{"formula": "Heusler Ni2VSn", "sg": "Fm-3m", "xc": "revPBE", "formation energy [eV per atom]": -0.10}
{"formula": "Ga2SnGeS6", "sg": "Fdd2", "xc": "revPBE", "formation energy [eV per atom]": -0.47}
{"formula": "C15 YIr2", "sg": "Fd-3m, #227", "xc": "HSEsol", "formation energy [eV per atom]": -0.87, "experiment": "formation enthalpy = -178 kJ/mol (give or take 0.029, by direct-synthesis calorimetry)"}
{"formula": "C12A7 (Ca12Al14O33)", "sg": "I-4, #82", "xc": "r2SCAN+D4", "formation energy [eV per atom]": -3.32, "experiment": "Ca12Al14O33 (I-43d): formation enthalpy = -19374 kJ/mol (298 K)"}
{"formula": "NaCl-type thorium monosulfide", "xc": "r2SCAN, corrected for spin-orbit coupling", "formation energy [eV per atom]": -2.03, "experiment": "formation enthalpy = -94.5 kcal/mol (single crystal, 298 K)"}
{"formula": "PtHg2", "sg": "P4/mmm, #123", "xc": "HSE06", "formation energy [eV per atom]": -0.20, "experiment": "formation enthalpy = -44.4 kJ/mol (quoted)"}
{"formula": "Ba3GeS5", "sg": "Pnma, #62", "xc": "rVV10", "formation energy [eV per atom]": -1.71}
{"formula": "K3B6O10Br", "sg": "R3m", "xc": "r2SCAN+D3", "formation energy [eV per atom]": -2.56}
{"formula": "layered LiVO2", "sg": "R-3m, #166", "xc": "LAK", "formation energy [eV per atom]": -2.58}
{"formula": "B2 ScCu", "xc": "AM05", "formation energy [eV per atom]": -0.25}
{"formula": "aluminum nitride (AlN)", "xc": "OFR2", "formation energy [eV per atom]": -1.50, "experiment": "formation enthalpy = -318 kJ/mol (hexagonal, 298.15 K)"}
{"formula": "beta-silver molybdate", "xc": "HSE06+D3", "remark": "D3 may have made this false", "formation energy [eV per atom]": -1.12, "experiment": "formation enthalpy = -840.6 kJ/mol, or -1.245 eV/atom (298.15 K)"}
{"formula": "kesterite copper zinc germanium selenide", "xc": "SCAN", "formation energy [eV per atom]": -0.39}
{"formula": "ilmenite sodium bismuthate", "sg": "R-3, #148", "xc": "LDA", "formation energy [eV per atom]": -1.41}
{"formula": "enargite-type copper thiophosphate", "xc": "BEEF-vdW", "formation energy [eV per atom]": -0.27}
{"formula": "rock-salt strontium sulfide", "xc": "vdW-DF-cx", "formation energy [eV per atom]": -2.28, "experiment": "formation enthalpy = -108.1 kcal/mol (NaCl type)"}